Computed values

Crystal; System; lab value; Method; Remark; Highest-frequency Γ mode without LO–TO splitting [cm⁻¹]
sphalerite (ZnS); ε_biax = +1.5% in the (001) plane; unstrained ZnS (F-43m): highest zone-centre phonon 277 cm⁻¹ (Raman scattering at room temperature); PBEsol; without LO-TO splitting; 276